With DFT-HSE06, we obtain for AgLiAs2Te4 in No. 8 a calculated direct gap E_g^dir of 0.30 eV. Calculations on CaB8O6 in P-3 with DFT-r2SCAN yield a density ρ of 2.21 g cm⁻³, a decomposition energy (negative if stable) of 342 meV per atom and an E_coh per atom of 6.24 eV atom⁻¹. With r2SCAN+rVV10, we obtain for K4GeSe4 in No. 218 a net magnetic moment μ of 0.0 Bohr magnetons per atom. Calculations on GaPtCa in No. 62 with DFT-r2SCAN yield a density ρ of 8.52 g cm⁻³, a decomposition energy (negative if stable) of -25 meV per atom, an E_coh per atom of 4.52 eV atom⁻¹ and a total density of states (TDOS) at E_F of 0.55 per eV per atom. Calculations on GaLaCaO4 in No. 62 with DFT-r2SCAN yield a cell volume per atom of 15 Å^3/atom. Measurements on GaLaCaO4 (Pna21) find a volume of 15.49 Å³/atom (diffraction). Calculations on NaGe3P3 in No. 26 with DFT-r2SCAN yield a cell volume per atom of 23 Å^3/atom. As measured, NaGe3P3 (Pmc21) has a volume of 22.51 Å³/atom (93 K, diffraction). With r2SCAN+D4, we obtain for YSeF (yttrium selenide fluoride) in No. 63 (remark: without LO-TO splitting) a top zone-centre optical mode of 418 cm-1. With DFT-r2SCAN, we obtain for NaCa2SiN3 in C2/m a formation energy from the elements of -1.1 eV atom⁻¹.